We ran HSE03 on MgSr3O4 in No. 221 and found that its calculated lowest direct bandgap is 3.217 eV. We ran PET-OMat-S (machine-learned potential) on TlAgNa2F6 in No. 146 (at 7.5 GPa) and found that its average volume per atom is 13.6 Å³ per atom. We ran HSE06+D3(BJ) on VZrI6 in No. 162 and found that its net magnetization is 0.38 μB/atom. We ran PET-OMat-S (machine-learned potential) on AlCu in No. 221 (on the lattice of NiAl) and found that its Voigt–Reuss–Hill shear modulus is 36.59 GPa, its VRH-averaged elastic modulus E is 103.0 GPa, its elastic constant C11 is 193.3 GPa, its elastic constant C12 is 182.3 GPa, its elastic constant C44 is 97.02 GPa and its Hill-averaged Poisson ratio is 0.408. Experiment gives unstrained AlCu (body-centred orthorhombic) a Young's modulus of 138 GPa. We ran HSE03 on Hf2NbCr3N6 in No. 156 and found that its max. atomic spin moment ms is 2.828 Bohr magnetons. When fcc Ta is calculated with TPSS (remark: doubtful: it includes the strain energy of another functional's geometry), the total energy with respect to the Pm-3n structure is 219.8 meV atom⁻¹. We ran HISS on Y2OS2 in No. 129 (on the lattice of Bi2OS2) and found that its calculated band-gap energy is 1.20 eV. When HfMo2 in Fd-3m is calculated with HSE, the average volume per atom is 17.8 Å³ per atom. In the lab, HfMo2 (Fd-3m) shows a volume of 17.90 Å³/atom (diffraction). We ran GGA-PBEsol on wurtzite MgS and found that its average volume per atom is 22.5 Å³ per atom. In the lab, MgS (Fm-3m) shows a volume of 17.61 Å³/atom (diffraction). We ran r²SCAN on Fe5Si in No. 164 and found that its formation energy is -0.16 eV atom⁻¹. When InF3 in No. 167 (-1.5% biaxial strain in the (0001) plane) is calculated with GGA-PBEsol (remark: without LO-TO splitting), the top zone-centre optical mode is 579 cm^-1. We ran SevenNet-l3i5 (machine-learned potential) on Pb2HfCaO6 in No. 216 and found that its formation energy is -2.01 eV atom⁻¹. When Fe2Co3Pt in P-3m1 (+1.2% uniaxial strain along [0001]) is calculated with EAM (force field), the strain energy Es is 1.550 meV atom⁻¹ and the uniaxial stress σ (positive in tension) is 3.555 GPa. We ran MS1 on Sc4AsS4 in I4/m (remark: doubtful: it includes the strain energy of another functional's geometry) and found that its formation energy is -1.86 eV atom⁻¹. When TiHfSSe2Te in No. 6 is calculated with DFT-LDA (remark: doubtful: the cell's symmetry or starting geometry may have kept it from a lower structure), the DOS near EF (about ±0.2 eV) is 0.250 states/eV per atom. When GeSb2S4 in No. 160 (-1.6% biaxial strain in the (0001) plane) is calculated with rev-vdW-DF2, the average volume per atom is 22.9 Å³ per atom. We ran r2SCAN+rVV10 on M-Nb2O5 in I4/mmm and found that its average volume per atom is 14.1 Å³ per atom. In the lab, it shows a volume of 14.29 Å³/atom (diffraction). When SiGeO4 in No. 82 is calculated with HSE, the average volume per atom is 15.8 Å³ per atom. When Ge2Si in P63/mmc (on the lattice of Ni2Si) is calculated with revTPSS, the DOS near EF (about ±0.2 eV) is 0.368 states/eV per atom. We ran MACE-MPA-0 (machine-learned potential) on AlZnHf2 in No. 38 and found that its formation energy is -0.30 eV atom⁻¹. We ran HSE on MgAg2MnO4 in P2/m (-2.25% biaxial strain in the (001) plane) and found that its average volume per atom is 11.4 Å³ per atom. When AgRhMg5 in No. 123 is calculated with HSE12s, the calculated band-gap energy is 0.00 eV. We ran GGA-PBEsol on Al6BAs7 in No. 160 (on the lattice of Al6BP7) and found that its calculated lowest direct bandgap is 0.579 eV. We ran AM05 on Sr2Te3 in P-1 and found that its calculated lowest direct bandgap is 0.748 eV.